- tetradymite-type Bi₂Se₂Te, under biaxial strain of +1.5% in the (0001) plane: r²SCAN+D3(BJ) unit-cell edge length a 4.296 angstrom, c-axis lattice parameter 29.30 angstrom, ρ 7.483 g cm⁻³, average nearest-neighbour interatomic distance 2.955 angstrom, shortest Bi nearest-neighbour distance 2.882 angstrom, d_max from Bi to its first coordination shell 3.245 angstrom; vs experiment: unstrained Bi2Se2Te (skippenite, R-3m): a = 4.183, c = 29.12 Å, density = 7.94 g/cm³ (calculated from X-ray cell)
- monoclinic As₂Se₃, -2% strain applied along the [001] axis: r²SCAN+D3(BJ) unit-cell edge length a 4.387 angstrom, b 10.04 angstrom, c-axis lattice parameter 12.53 angstrom, ρ 4.923 g cm⁻³, average nearest-neighbour interatomic distance 2.401 angstrom, shortest As nearest-neighbour distance 2.391 angstrom; vs experiment: As2Se3 (P21/c): a = 4.284 Å (X-ray diffraction, on the paper's own axes); unstrained As2Se3 (monoclinic, P21/c): density = 4.85 g/cm³ (single crystal, 293 K)
- orthorhombic CoSi (Immm): DFT-r2SCAN unit-cell edge length a 2.870 angstrom, b 4.858 angstrom, c-axis lattice parameter 6.587 angstrom, ρ 6.293 g cm⁻³, average nearest-neighbour interatomic distance 2.303 angstrom, shortest Si nearest-neighbour distance 2.303 angstrom; vs experiment: CoSi (FeSi type, P213): density = 6.571 g/cm³ (X-ray)
- trigonal SiC (P3m1), -1.5% strain applied along the [112̄0] axis: DFT-HSE06 unit-cell edge length a 3.069 angstrom, c-axis lattice parameter 12.58 angstrom, ρ 3.273 g cm⁻³, average nearest-neighbour interatomic distance 1.870 angstrom, shortest C nearest-neighbour distance 1.869 angstrom, d_max from C to its first coordination shell 1.889 angstrom; vs experiment: unstrained SiC (phase not stated): density = 3.2 g/cm³ (fibre)
- o-HfO₂ (Pca2₁): DFT-HSE06 unit-cell edge length a 5.245 angstrom, b 5.034 angstrom, c-axis lattice parameter 5.061 angstrom, ρ 10.46 g cm⁻³, average nearest-neighbour interatomic distance 2.062 angstrom; vs experiment: HfO2 (phase not stated): density = 10.2 g/cm³
- chalcopyrite CdGeAs₂, -1.5% strain applied along the [110] axis: DFT-r2SCAN unit-cell edge length a 5.937 angstrom, c-axis lattice parameter 11.40 angstrom, ρ 5.538 g cm⁻³, average nearest-neighbour interatomic distance 2.487 angstrom, shortest As nearest-neighbour distance 2.439 angstrom, d_max from As to its first coordination shell 2.644 angstrom; vs experiment: unstrained CdGeAs2 (I-42d): a = 5.943 Å, density = 5.6 g/cm³ (crystalline state)
- wurtzite BP (P63mc), -1.2% uniaxial strain along [0001]: DFT-r2SCAN unit-cell edge length a 3.192 angstrom, c-axis lattice parameter 5.232 angstrom, ρ 3.005 g cm⁻³, average nearest-neighbour interatomic distance 1.956 angstrom, shortest B nearest-neighbour distance 1.956 angstrom, d_max from B to its first coordination shell 1.962 angstrom; vs experiment: unstrained BP (cubic, F-43m): density = 2.9 g/cm³ (298 K)
- TiVRhGa (F-43m): DFT-r2SCAN unit-cell edge length a 6.132 angstrom, ρ 7.819 g cm⁻³, average nearest-neighbour interatomic distance 2.655 angstrom, average distance from V to its 8 nearest neighbors 2.655 angstrom
- monoclinic CsHS₃ (P2₁): DFT-r2SCAN unit-cell edge length a 4.872 angstrom, b 8.367 angstrom, c-axis lattice parameter 7.064 angstrom, ρ 2.714 g cm⁻³, average nearest-neighbour interatomic distance 2.022 angstrom, lattice angle β of the conventional cell 102.1 deg
- cubic SrMg₄Sc (F4̄3m): DFT-r2SCAN unit-cell edge length a 8.649 angstrom, ρ 2.359 g cm⁻³, average nearest-neighbour interatomic distance 3.215 angstrom, shortest Sc nearest-neighbour distance 3.583 angstrom, d_max from Sc to its first coordination shell 3.745 angstrom
- ecandrewsite (ZnTiO₃), under biaxial strain of +1.2% in the (0001) plane: DFT-r2SCAN unit-cell edge length a 5.132 angstrom, c-axis lattice parameter 13.74 angstrom, ρ 5.127 g cm⁻³, average nearest-neighbour interatomic distance 1.911 angstrom, shortest Zn nearest-neighbour distance 2.030 angstrom, d_max from Zn to its first coordination shell 2.246 angstrom; vs experiment: unstrained ZnTiO3 (R-3): density = 5.12 g/cm³ (298 K); unstrained ZnTiO3 (ecandrewsite (ilmenite type), R-3): a = 5.077, c = 13.92 Å (powder)
- trigonal AlGa₃S₄F₄ (P3m1): rVV10 unit-cell edge length a 7.359 angstrom, c-axis lattice parameter 5.004 angstrom, ρ 3.116 g cm⁻³, average nearest-neighbour interatomic distance 1.946 angstrom
- trigonal ZrSeTe (P3̄m1): rVV10 unit-cell edge length a 3.918 angstrom, c-axis lattice parameter 13.01 angstrom, ρ 5.717 g cm⁻³, average nearest-neighbour interatomic distance 2.793 angstrom
- rhombohedral KNaBa₂Br₆ (R3), under biaxial strain of -1.5% in the (0001) plane: DFT-r2SCAN unit-cell edge length a 7.934 angstrom, c-axis lattice parameter 21.55 angstrom, ρ 3.461 g cm⁻³, average nearest-neighbour interatomic distance 3.061 angstrom, shortest Ba nearest-neighbour distance 3.182 angstrom, d_max from Ba to its first coordination shell 3.262 angstrom
- orthorhombic MgTi₂O₅ (Cmcm): DFT-r2SCAN unit-cell edge length a 3.702 angstrom, b 9.999 angstrom, c-axis lattice parameter 11.33 angstrom, ρ 3.169 g cm⁻³, average nearest-neighbour interatomic distance 1.820 angstrom; vs experiment: a = 3.739, b = 9.719, c = 10.016 Å (powder XRD, on the paper's own axes), density = 3.66 g/cm³
- Zr2GeSiO8 (I-4): DFT-r2SCAN unit-cell edge length a 4.807 angstrom, c-axis lattice parameter 10.57 angstrom, ρ 5.592 g cm⁻³, average nearest-neighbour interatomic distance 1.782 angstrom
- PS (C2/c), at 1 GPa: HSE06+D3 unit-cell edge length a 9.669 angstrom, b 8.778 angstrom, c-axis lattice parameter 8.693 angstrom, ρ 2.336 g cm⁻³, average nearest-neighbour interatomic distance 2.093 angstrom, shortest P nearest-neighbour distance 2.090 angstrom; vs experiment: PS (α, C2/c) at ambient pressure: density = 2.22 g/cm³ (290 K, monoclinic); PS (C2/c): a = 9.771, b = 9.047, c = 8.746 Å (X-ray diffraction, on the paper's own axes)
- orthorhombic MgCd₂Zn₂S₅ (Imm2), under biaxial strain of +1% in the (001) plane: DFT-HSE06 unit-cell edge length a 4.025 angstrom, b 4.026 angstrom, c-axis lattice parameter 28.10 angstrom, ρ 3.940 g cm⁻³, average nearest-neighbour interatomic distance 2.440 angstrom, shortest Cd nearest-neighbour distance 2.533 angstrom
- monoclinic Sr₅MgS₆ (C2/m), -1.2% strain applied along the [010] axis: DFT-HSE06 unit-cell edge length a 7.262 angstrom, b 12.40 angstrom, c-axis lattice parameter 7.251 angstrom, ρ 3.528 g cm⁻³, average nearest-neighbour interatomic distance 2.862 angstrom, shortest Mg nearest-neighbour distance 2.797 angstrom
- tetragonal H₄NI (P4/nmm): HSE06+D3 unit-cell edge length a 6.124 angstrom, c-axis lattice parameter 4.414 angstrom, ρ 2.908 g cm⁻³, average nearest-neighbour interatomic distance 1.293 angstrom; vs experiment: a = 4.315 Å (tetragonal CsCl type, below -42 C); H4NI (phase not stated): density = 2.514 g/cm³ (298 K, cubic)
- tetragonal CaCdO₂ (P4/mmm): DFT-HSE06 unit-cell edge length a 3.360 angstrom, c-axis lattice parameter 4.735 angstrom, ρ 5.732 g cm⁻³, average nearest-neighbour interatomic distance 2.367 angstrom
- cubic NbCoSi (F4̄3m): DFT-r2SCAN unit-cell edge length a 5.595 angstrom, ρ 6.822 g cm⁻³, average nearest-neighbour interatomic distance 2.423 angstrom
- D019 Ti₃In: DFT-r2SCAN unit-cell edge length a 5.899 angstrom, c-axis lattice parameter 4.772 angstrom, ρ 5.967 g cm⁻³, average nearest-neighbour interatomic distance 2.928 angstrom; vs experiment: a = 5.92 Å (D0_19 (Ni3Sn type), 298 K, X-ray diffraction)
- NbRuNiCu (P-1): DFT-r2SCAN unit-cell edge length a 3.516 angstrom, b 3.769 angstrom, c-axis lattice parameter 3.986 angstrom, ρ 9.944 g cm⁻³, average nearest-neighbour interatomic distance 2.577 angstrom, average distance from Nb to its 12 nearest neighbors 2.659 angstrom